At the r2SCAN meta-GGA level, IrRh3Y4 (P4/mmm, No. 123) shows a spectral reflectance R(λ) at 450 nm of 32 %, a spectral reflectance R(λ) at 550 nm of 47 %, a spectral reflectance R(λ) at 633 nm of 59 % and a spectral reflectance R(λ) at 650 nm of 61 %.
According to r2SCAN meta-GGA, Au2Zn2Ga (Pmmn) has a Vzz(Ga) of 1.88 ×10²¹ V/m², an asymmetry parameter of the electric field gradient at Ga of 0.89, a Ga quadrupolar coupling magnitude of 7.79 MHz and a frequency of the uppermost Ga NQR line of 4.38 MHz.
At the r2SCAN meta-GGA level, Al2Cs2O10Si3 (Fdd2, No. 43) shows a conduction-band density-of-states effective mass of 0.46 m₀, a CB effective density of states at 300 K of 7.8e+18 cm⁻³, a spacing of the two lowest CBs of 1.53 eV, a hole effective mass of 4.4 m₀, a hole density-of-states effective mass of 4.9 m₀ and a valence band effective density of states Nv at 300 K of 2.7e+20 cm⁻³.
According to r2SCAN meta-GGA, Ge2Pt5 (C2/c, No. 15) has a second-order elastic constant C11 of 271 GPa, a second-order elastic constant C12 of 128 GPa, a second-order elastic constant C13 of 149 GPa, a second-order elastic constant C22 of 263 GPa, a second-order elastic constant C23 of 192 GPa and a second-order elastic constant C33 of 339 GPa.
At the r2SCAN meta-GGA level, O21S6Y2 (P-1, No. 2) shows an average Bader charge of Y of 2.44 e, an average Bader charge of S of 4.03 e and an average Bader charge of O of -1.38 e.
At the r2SCAN meta-GGA level, BaPb3Pt (I4mm, No. 107) shows a real part ε1 of the complex permittivity for 633 nm light of -3.4 and an imaginary dielectric function ε2(633 nm) of 23.
As measured, AsBrHg3S4 (P63mc) has an optical gap of 2.43 eV (taken as an indirect gap, at room temperature, from a Tauc plot of absorption, on a single crystal). According to HSE06 hybrid DFT, AsBrHg3S4 (P6_3mc, No. 186) has a calculated smallest valence-to-conduction band separation at the same k-point of 2.60 eV, a calculated band gap in the presence of spin-orbit coupling of 2.37 eV and a calculated Eg^dir (with SOC) of 2.57 eV.
At the r2SCAN+U level, CrF4K (Cmcm, No. 63) shows a magnetization M of 0.0 μB/atom.
According to r2SCAN+rVV10, K3Mn2S4 (C2/c, No. 15) has a magnetization M of 0.0 μB/atom.
According to r2SCAN+rVV10, BaGeSe2 (Pmc2_1, No. 26) has a formation energy from the elements of -1.3 eV per atom.
At the r2SCAN meta-GGA level, MnCr2HfS6 (R3) shows an effective mass of electrons of 1.30 m₀.
At the r2SCAN+rVV10 shifted to the HSE06 gap level, LiPaRbS3 (Cmcm, No. 63) shows a calculated absorption edge offset above Eg of 0.03 eV, a direct absorption edge (α = 10 μm⁻¹) of 4.94 eV, a direct optical absorption coefficient α at λ = 589 nm of 0.00 per μm and a theoretical maximum power conversion efficiency of a 0.5 μm thick solar cell from direct absorption of 11.9 %.
At the r2SCAN meta-GGA level, BaNpTiO6 (P-31c) shows a hole effective mass along c of 24 m₀.
At the r2SCAN meta-GGA level, Sc5Si2Sn2 (Cmce, No. 64) shows a second-order elastic constant C44 of 37.1 GPa, a second-order elastic constant C55 of 44.4 GPa and a second-order elastic constant C66 of 23.1 GPa.
At the r2SCAN meta-GGA level, SrMg8Zn4 (I4/mmm) shows an ε2 at 0.5 eV excluding the intraband (Drude) term of 129, an ε2 at 0.75 eV excluding the intraband (Drude) term of 71, an ε2 at 1 eV excluding the intraband (Drude) term of 53, an ε2 at 1.25 eV excluding the intraband (Drude) term of 48, an ε2 at 1.5 eV excluding the intraband (Drude) term of 34 and an ε2 at 2 eV excluding the intraband (Drude) term of 18.
At the r2SCAN+rVV10 level, Br6IrKNa2 (R3, No. 146) shows an Ir–Br nearest-neighbor distance of 2.49 Å, a Na–Br nearest-neighbor distance of 2.86 Å and a K–Br nearest-neighbor distance of 3.11 Å.
At the HSE06 hybrid DFT level, BaBeO7P2 (P-1, No. 2) shows a calculated smallest valence-to-conduction band separation at the same k-point of 7.73 eV and a calculated band gap in the presence of spin-orbit coupling of 7.73 eV.
Experimentally, C6H4F2O (P212121) has a volume of 10.61 Å³/atom (298 K, diffraction). At the r2SCAN+rVV10 level, C6H4F2O (P2_12_12_1, No. 19) shows an atomic volume of 10 Å^3/atom.
According to r2SCAN meta-GGA, Y2IrSi (Amm2) has an average Bader volume of Y of 16.1 Å³, an average Bader volume of Ir of 31.4 Å³ and an average Bader volume of Si of 24.3 Å³.
At the r2SCAN+rVV10 level, S4SbV (C2/m, No. 12) shows a formation energy from the elements of -0.6 eV per atom.
According to HSE06 hybrid DFT, C8H9BF5NS (P-1) has a calculated smallest valence-to-conduction band separation at the same k-point of 4.76 eV and a calculated band gap in the presence of spin-orbit coupling of 4.76 eV.
At the r2SCAN meta-GGA level, Sr2RuIrO6 (R-3) shows an average Bader volume of Sr of 15.2 Å³, an average Bader volume of Ru of 10.2 Å³, an average Bader volume of Ir of 12.3 Å³ and an average Bader volume of O of 11.5 Å³.
According to r2SCAN shifted to the HSE06 gap, Ce2MnO2S2 (C2/m, No. 12) has a refractive index at 589 nm in a direction 18° from the a axis of 2.33, an index of refraction at 589 nm for light polarized 29° from the c-axis of 2.35 and a refractive index for 589 nm light polarised at an angle of 29° to the b-axis of 2.36.
According to r2SCAN meta-GGA, Co3La8Rh (Cm, No. 8) has a number of 5d electrons per lanthanum atom in filled states of 2.2, an occupied La 5d band centre relative to EF of -1.68 eV, a number of 4f electrons per lanthanum atom in filled states of 0.2, an occupied La 4f band centre relative to EF of -1.64 eV, a number of 3d electrons per cobalt atom in filled states of 7.9 and an occupied Co 3d band centre relative to EF of -1.96 eV.
According to r2SCAN meta-GGA, CaLa2O6Zr (R-3, No. 148) has an in-plane (ab) hole effective mass of 1.9 m₀ and a hole effective mass along c of 2.9 m₀.
At the r2SCAN meta-GGA level, Cu2V2O7 (P-1) shows a formation energy from the elements of -1.9 eV per atom.
At the r2SCAN meta-GGA level, Nb5Pd (Cmmm) shows a bare plasma frequency ωpl of 5.12 eV, an rms electron group velocity at EF of 4.81 ×10⁵ m/s, a ρλ of 9.65 ×10⁻¹⁶ Ω m², an ωp,min of 4.91 eV, a largest intraband plasma frequency of 5.29 eV and a ρλ product along the best axis of 8.84 ×10⁻¹⁶ Ω m².
At the HSE06 hybrid DFT level, BiCr2CuO8 (I-4m2, No. 119) shows a calculated smallest valence-to-conduction band separation at the same k-point of 1.40 eV, a calculated band gap in the presence of spin-orbit coupling of 1.25 eV and a calculated Eg^dir (with SOC) of 1.27 eV.
At the r2SCAN+U level, CeO7Sr2Ti2 (I4/mmm, No. 139) shows a formation energy from the elements of -3.4 eV per atom.
According to r2SCAN meta-GGA, CHfScSn (P-3m1, No. 164) has a number of 3d electrons per scandium atom in filled states of 1.8, an occupied Sc 3d band centre relative to EF of -2.37 eV, a number of 5d electrons per hafnium atom in filled states of 2.9, a number of 5s electrons per tin atom in filled states of 1.5, an occupied Sn 5s band centre relative to EF of -7.51 eV and a number of 5p electrons per tin atom in filled states of 2.8.
At the r2SCAN shifted to the HSE06 gap + spin-orbit coupling level, BiK4O8Y3 (R-3m, No. 166) shows an ordinary refractive index at 589 nm of 2.04 and a n (E ∥ c, λ = 589 nm) of 1.93.
According to r2SCAN meta-GGA, B2Ca3Ni7 (R-3m, No. 166) has an average Bader volume of Ca of 12.5 Å³, an average Bader volume of Ni of 15.0 Å³ and an average Bader volume of B of 8.1 Å³.